Calculated properties

formula	space group	system	method	remark	bulk modulus [GPa]	measured
PtSi (platinum silicide)	Pm-3m, No. 221	-	GGA-PBEsol	-	208	-
O3SiSn	Pm-3m, No. 221	-	GGA-PBE	-	203	-
Pb2SSe	R-3m	-	r²SCAN	-	55	-
CoGe2Ni3Si2	Pm, No. 6	-	PET-OMat-S (machine-learned potential)	-	157	-
Co2MnNi2Pt3	P4mm, No. 99	-	MACE-MPA-0 (machine-learned potential)	-	188	-
FeGe2SeTe2	P1, No. 1	-	PET-OMat-S (machine-learned potential)	not the ground state	30	-
Mg3Sb2 (magnesium antimonide)	P-3m1, No. 164	at the lattice parameters of Mg3Bi2	GGA-PBEsol	-	33	unstrained Mg3Sb2 (trigonal CaAl2Si2-type, P-3m1): bulk modulus = 38 GPa (300 K, equation of state fit to powder XRD)
Mn2NbO6Y	Cc, No. 9	-	MACE-MPA-0 (machine-learned potential)	-	102	-
W3MoO8	P-6m2	-	r²SCAN+rVV10	-	118	-
diamond-cubic germanium	Fd-3m, No. 227	-	CHGNet 0.3.0 (machine-learned potential)	-	54	bulk modulus = 77 GPa (diamond structure, single crystal)
Cd2Pt	Fm-3m, No. 225	-	GGA-PBE	-	87	-
osbornite (titanium nitride)	-	-	GGA-PBE	-	279	bulk modulus = 318 GPa (rock-salt)
CdMnSe2	R-3m, No. 166	-	MACE-MPA-0 (machine-learned potential)	-	64	-
MgO3Zn2	P3m1, No. 156	-	GGA-PBE	-	124	-
GaN4Sc3	P-43m, No. 215	-	GGA-PBE	-	143	-
Br2PPb2Rb	P-6m2, No. 187	-	PET-MAD-S 1.6 (machine-learned potential)	-	30	-
fcc Fe	Fm-3m	-	GGA-PBE	doubtful	212	bulk modulus = 127 GPa (fcc, zero-pressure value from linear pressure fit, synchrotron X-ray diffraction)
β-cobalt aluminide	-	-	GGA-PBEsol	-	196	bulk modulus = 162 GPa (CsCl type)
ZrN (zirconium nitride)	Fm-3m, No. 225	at the lattice parameters of TiN	SevenNet-l3i5 (machine-learned potential)	-	716	unstrained ZrN (cubic rocksalt, Fm-3m): bulk modulus = 249 GPa
rocksalt lithium chloride	-	-	MACE-MPA-0 (machine-learned potential)	-	40	bulk modulus = 29.7 GPa (ultrasonic)
Bi2RuAlO6	P4/mmm	-	SevenNet-0 (machine-learned potential)	-	193	-
MgO8SiTa2	P2, No. 3	-	GGA-PBEsol	-	206	-
Au3RbSe2	P-3m1, No. 164	-	PBEsol+D3(BJ)	-	29	-
LiBr (lithium bromide)	Fm-3m, No. 225	at the lattice parameters of LiCl	GGA-PBEsol	-	64	LiBr (NaCl structure, Fm-3m): bulk modulus = 24.27 GPa (Murnaghan fit to 45 kbar, piston displacement compression)